Simulation summary

Crystal, Space group, System, Functional, Remark, Result, observed
(10-10)-oriented CrFe3Sb4 surface, No. 164, 6.8 Å film, TM, -, net magnetic moment 1.09 μB/atom, -
Zn2SeTe, No. 1, "As-on-Se substitution (As(Se)) (site 1 of 2), 1 in 8", optPBE-vdW, -, computed widest gap near the Fermi level 1.000 eV; computed gap between filled and empty levels 0.000 eV, "undoped ZnSe0.5Te0.5 (alloy, F-43m): band gap 2.3 eV"
In8P5As3, P3m1, "neutral In-on-P antisite (site 1 of 5), 48-atom cell", DFT-r2SCAN, "doubtful: the moment doesn't fit the electron count, so bands are partly filled on this k-mesh", net spin moment of the cell 1.556 μB; largest spin moment on one atom 0.223 μB, -
Zn2SnSiP4, No. 82, "Ge-on-P substitution (Ge(P)), 1 in 16", DFT-r2SCAN, -, substitution energy 1.60 eV, -
Pd8Si2S, No. 2, "neutral missing Si atom (v(Si)), 33-atom cell", DFT-HSE06, -, density of states within about 0.4 eV of the Fermi level 0.330 states/eV per atom, -
CoHfF6, Fm-3m, -, r2SCAN+rVV10, -, largest spin moment on one atom 2.711 μB, -
Sn2Si7C, No. 160, "neutral C-on-Si antisite defect (C(Si)) (site 5 of 7), 40-atom cell, from the pure elements", DFT-r2SCAN, -, formation energy 1.88 eV, -
CaSn2Te3, P-3m1, "(11-20) surface, 11.1 Å film", DFT (LDA), -, computed band gap 0.38 eV, -
Zr2RuZn, No. 123, "Ir-on-Ru substitution (Ir(Ru)), 1 in 8", DFT-r2SCAN, -, lattice constant a 3.272 Å; lattice constant c 6.686 Å; mean distance from the doped site to its 8 nearest neighbours 2.840 Å; change in volume per atom 0.094 %, -
Pb3Sn2Se2Te3, R3m, -, DFT-r2SCAN, -, formation energy -0.47 eV/atom, -
Ta4W3Mo, No. 47, -, r2SCAN+SOC, -, density of states within about 0.4 eV of the Fermi level 0.771 states/eV per atom, -
MgAu3Cu, No. 15, "neutral missing Mg atom (v(Mg)), 30-atom cell", r2SCAN+SOC, -, density of states within about 0.4 eV of the Fermi level 0.296 states/eV per atom, -
TiRu4Al3, I4/mmm, "neutral Al vacancy (site 2 of 2), 32-atom cell", mBEEF, -, density of states within about 0.4 eV of the Fermi level 0.743 states/eV per atom, -
Fe8Co2Si, C2/m, -, DFT-r2SCAN, -, volume 11.5 Å³/atom, -
FeRhCoGa, F-43m, "Zn substituting for Ga, 1 in 8", DFT-PBEsol, "doubtful: the average over energy may be far from the value at the Fermi level itself, and can even change the other way", density of states within about 0.4 eV of the Fermi level 0.682 states/eV per atom; spin polarisation near the Fermi level -45.73 %, -
CoNi, R-3m, -, vdW-DF-C09, -, density of states within about 0.2 eV of the Fermi level 1.168 states/eV per atom; mean Fermi velocity 2.944 10⁵ m/s; spin polarisation near the Fermi level -71.80 %; largest spin moment on one atom 1.578 μB, "CoNi (alloy, Fm-3m): ordered moment 1.8 μB (for Co, neutron diffuse scattering)"
Hf3Se4Te2, P3m1, "neutral Te vacancy (site 2 of 2), 36-atom cell, from the pure elements", PET-OMat-S (machine-learned potential), doubtful: it includes the strain energy of another functional's geometry, formation energy 2.53 eV, -
WMo3Se7Te, No. 156, -, DFT (LDA), -, computed widest gap near the Fermi level 0.484 eV; computed gap between filled and empty levels 0.484 eV, -
Ta6PdPt, Pm-3, -, DFT-HSE06, "doubtful: the average over energy may be far from the value at the Fermi level itself, and can even change the other way", density of states within about 0.4 eV of the Fermi level 0.717 states/eV per atom, -
(110)-oriented YRhPdZn surface, No. 216, 4.5 Å film, DFT-r2SCAN, -, surface energy 1.05 J/m2, -
Ti10Ga6C, No. 162, "Zn-on-Ga substitution (Zn(Ga)), 1 in 18", HISS, -, density of states within about 0.4 eV of the Fermi level 0.564 states/eV per atom, -
Sr2ZrGeO6, No. 225, "Bi-on-Ge substitution (Bi(Ge)), 1 in 4", DFT-HSE06, doubtful: the cell's symmetry or starting geometry may have kept it from a lower structure, computed widest gap near the Fermi level 2.530 eV; computed gap between filled and empty levels 0.000 eV; net spin moment of the cell 0.000 μB; largest spin moment on one atom 0.000 μB, -
CsAgSnCl6, No. 149, "neutral Cu interstitial (Cu(i)), 27-atom cell", DFT-PBEsol, -, net spin moment of the cell 1 μB; largest spin moment on one atom 0.206 μB, -
Sr2CdAs2, No. 36, "neutral missing Cd atom (v(Cd)), 30-atom cell, from the pure elements", DFT-PBEsol, -, formation energy 2.26 eV, -
(11-20)-oriented CoAgCu2 surface, No. 160, 3.9 Å film, PET-OMat-S (machine-learned potential), -, surface energy 1.40 J/m2, -
HfZr2TiS8, No. 6, "two-dimensional structure, 1 layer", r2SCAN+D3(BJ), -, hole mass (harmonic mean over directions) 0.253 m_e, -
Cu2AlGaSeTe3, No. 8, -, N12, doubtful: it includes the strain energy of another functional's geometry, energy of mixing from Cu2Ga2SeTe3 and Cu2Al2SeTe3 in the Cm structure -2.132 meV/atom, -
SiGe, P21/m, "(010) surface, 3.9 Å film, hydrogen-capped", DFT-HSE06, -, electron affinity 2.56 eV, -
Cu4Zn8Sn, C2/m, "neutral Sn-on-Cu antisite, 26-atom cell", HISS, -, density of states within about 0.4 eV of the Fermi level 0.252 states/eV per atom, -
Ca3Cu2Al7, C2/m, -, v2-sregTM, -, density of states within about 0.4 eV of the Fermi level 0.383 states/eV per atom, -
Ni6ZnSn, P-6m2, "neutral Zn-on-Ni antisite (site 1 of 2), 24-atom cell", HISS, doubtful, spin polarisation near the Fermi level -6.58 %; net spin moment of the cell 10.43 μB, -
Pb5SSe2Te2, Immm, "(010) surface, 9.3 Å film", DFT-PBEsol, -, surface energy 0.24 J/m2, -